Simulation summary

At the r2SCAN meta-GGA level, Fe₃Rh₃Ir₂ [Pmmm] shows an electrons per atom (filled shells, Fe 3d) of 6.5, a band centre from the Fermi level (filled shells, Fe 3d) of -3.65 eV, an electrons per atom (filled shells, Rh 4d) of 8.3, a band centre from the Fermi level (filled shells, Rh 4d) of -2.97 eV, an electrons per atom (filled shells, Ir 5d) of 8.0 and a band centre from the Fermi level (filled shells, Ir 5d) of -3.23 eV.
According to r2SCAN+rVV10 shifted to the HSE06 gap, Cs₄PCl [R3̄m] has a refractive index at 589 nm (across c) of 1.35 and a refractive index at 589 nm (along c) of 1.84.
According to r2SCAN meta-GGA, HfZr₆Bi₂ [P6̄2m] has an electrons per atom (filled shells, Hf 5d) of 3.3, a band centre from the Fermi level (filled shells, Hf 5d) of -1.64 eV, an electrons per atom (filled shells, Zr 4d) of 3.1, a band centre from the Fermi level (filled shells, Zr 4d) of -1.68 eV, an electrons per atom (filled shells, Bi 6s) of 1.6 and a band centre from the Fermi level (filled shells, Bi 6s) of -11.84 eV.
At the r2SCAN meta-GGA level, LaFeNiP₂ [I4̄m2] shows an elastic constant (C11) of 224 GPa, an elastic constant (C12) of 48.0 GPa, an elastic constant (C13) of 81.6 GPa, an elastic constant (C33) of 120 GPa, an elastic constant (C44) of 57.6 GPa and an elastic constant (C66) of 61.8 GPa.
At the r2SCAN meta-GGA level, Ta5Nb5Mo2 [C2/m] shows a states at the Fermi level of 1.12 per eV per atom.
According to r2SCAN meta-GGA, LaIr₃B₂ [P6/mmm] has a unscreened plasma energy of free electrons of 3.95 eV, a least unscreened plasma energy over polarisations of 3.46 eV, a lowest plasmon of 14.01 eV, a sunlight absorbed by an opaque piece of 47 %, a daylight through a 10 nm film of 21 % and a width of hyperbolic range of 0.00 eV.
At the r2SCAN meta-GGA level, Sc₈NiZn₂ [C2/m] shows a shear modulus of 30.4 GPa, a Young's modulus of 79.7 GPa, a Poisson ratio of 0.31, a density of 4.00 g/cm³, a hydrostatic bulk modulus of 69.9 GPa and a universal anisotropy index of 1.1.
At the r2SCAN+rVV10 level, C₄H₆FO₆Tb [C2/m] shows a volume of 9.4 Å³ per atom. In the lab, C4H6FO6Tb (C2/m) shows a volume of 10.01 Å³/atom (293 K, diffraction).